Crystal	Symmetry	System	Functional	Remark	Result	observed
Ta₅Al₂C₃	#166	pressure: 16 GPa	DFT-r2SCAN	-	volume 12.8 Å^3/atom	-
face-centered cubic Ru	-	-	r²SCAN+rVV10	-	C44 274.1 GPa; Poisson's ratio (Voigt–Reuss–Hill average) 0.250; v_L (polycrystal) 7.055 km/s; S-wave velocity of the polycrystalline material 4.074 km/s; θ_D^el 565.2 K	Ru (P63/mmc): longitudinal speed of sound = 6530 m/s; Ru (hcp, P63/mmc): Poisson's ratio = 0.25 (298 K, annealed), transverse speed of sound = 3740 m/s; Ru (hexagonal, P63/mmc): Debye temperature = 600 K
ZrSiC₂	#186	-	DFT-PBEsol	-	formation energy 0.00 eV atom⁻¹	-
CrSn₂	#181	-	DFT-r2SCAN	not the ground state; doubtful: it includes the strain energy of another functional's geometry	formation energy 0.31 eV atom⁻¹	-
Ge₂Sb₂SeTe₄	#8	-0.8% equibiaxial strain in (001)	DFT-PBEsol	-	volume 28.5 Å^3/atom	-
GeHfO4	P-6m2	-	DFT-PBEsol	doubtful	calculated minimum direct energy gap 4.330 eV	-
BaCa₂Ti₃O₉	#65	(100) plane strained biaxially by +1.5%, remaining dimensions unchanged	DFT-PBEsol	-	calculated minimum direct energy gap 1.957 eV	-
InScO₃	#161	-	DFT-PBEsol	-	volume 12.2 Å^3/atom	-
Ni₂GeSi	#25	+1% equibiaxial strain in (001)	PET-OMat-S (machine-learned potential)	-	strain energy 1.859 meV/atom; mean in-plane stress (negative in compression) 2.349 GPa	-
Sc7AlN8	C2/m	+1.2% uniaxial strain along [100]	SevenNet-0 (machine-learned potential)	-	strain energy 1.075 meV/atom; uniaxial stress σ (positive in tension) 2.530 GPa	-
AuSi₂N₃	#36	+2.4% equibiaxial strain in (100)	PET-OMat-S+D3(BJ) (machine-learned potential)	-	volume 11.5 Å^3/atom	-
PbHfO₃	#55	+1% [010] uniaxial strain	CHGNet 0.3.0 (machine-learned potential)	-	volume 14.4 Å^3/atom	unstrained PbHfO3 (Pbam): volume = 14.12 Å³/atom (diffraction)
PbSi₅C₆	#156	+0.8% equibiaxial strain in (101̄0)	DFT-r2SCAN	-	calculated VBM–CBM gap 0.43 eV	-
TiCl₂	#164	-	optB88-vdW	doubtful	highest spin magnetic moment among all atomic sites 0.165 μ_B	-
HfZrSn₂S₈	#12	-	GLLB-SC	-	CBM effective mass 0.27 mₑ	-
MnZn	#221	-	SevenNet-l3i5 (machine-learned potential)	not the ground state; without LO-TO splitting	ω_max(Γ) 233 1/cm	-
YLuScAlO₆	#146	-	WC	-	CBM effective mass 1.95 mₑ	-
NiCuAl₃	#156	-	PET-OMat-S (machine-learned potential)	-	bulk modulus B 120 GPa	-
LaCuO₃	#221	relaxed from Pm-3m	DFT-r2SCAN	-	crystallographic density D_x 7.329 g cm⁻³; mean nearest-neighbour distance 2.081 Å; a-axis lattice constant 3.843 Å; minimum distance from Cu to any other atom 1.921 Å	-
MoSb2	Pnnm	+1.6% biaxial strain in the (001) plane	DFT-PBEsol	doubtful	average DOS within approximately ±0.2 eV of the Fermi level 1.097 states/eV per atom; strain energy 2.947 meV/atom	-
Pb₂GeSiO₈	#143	lattice fixed to that of Sn₂GeSiO₈	DFT-PBEsol	-	mean nearest-neighbour distance 1.738 Å; avg. NN distance at the Pb site (4 neighbors) 2.040 Å	-
SiIn	#216	-	DFT (LDA)	doubtful: it includes the strain energy of another functional's geometry	E − E(I4̄m2) 114.0 meV/atom	-
ScTaCl₈	#3	-	DFT (LDA)	-	volume 23.9 Å^3/atom	-
Mo2NbN3	P-6	-	LDA+SOC	-	average DOS within approximately ±0.2 eV of the Fermi level 0.800 states/eV per atom	-
HfTi3O8	C2/m	+3% biaxial strain in the (100) plane	GW (G₀W₀@PBE)	-	calculated VBM–CBM gap 3.19 eV	-
SrHfSb2Se2	P4mm	-	DFT-PBEsol	without LO-TO splitting	ω_max(Γ) 175 1/cm	-
NbCo₆Ge₄Si₂	#187	-	PET-OMat-S (machine-learned potential)	-	C44 95.65 GPa; Poisson's ratio (Voigt–Reuss–Hill average) 0.255; v_L (polycrystal) 6.339 km/s; S-wave velocity of the polycrystalline material 3.635 km/s; θ_D^el 516.0 K	-
HfTiO₄	#7	-	DFT (LDA)	-	volume 10.4 Å^3/atom	-
AlB₃N₄	#44	pressure: 3 GPa	r²SCAN+D3(BJ)	-	volume 9.6 Å^3/atom	-
TaNbMo₂Ni₁₂	#25	-	DFT (LDA)	-	a-axis lattice constant 4.962 Å; b 8.314 Å; lattice constant c 4.408 Å; crystallographic density D_x 10.69 g cm⁻³; mean nearest-neighbour distance 2.455 Å; shortest bond length from Ta to its first coordination sphere 2.482 Å	-
GeSi2O6	C222	-1.6% uniaxial strain along [100]	DFT-PBE	-	volume 14.8 Å^3/atom	-
Y2InGa5	I4/mmm	on the lattice of Y2Al5In	DFT-PBE	-	mean nearest-neighbour distance 3.055 Å; avg. NN distance at the Ga site (12 neighbors) 3.061 Å	-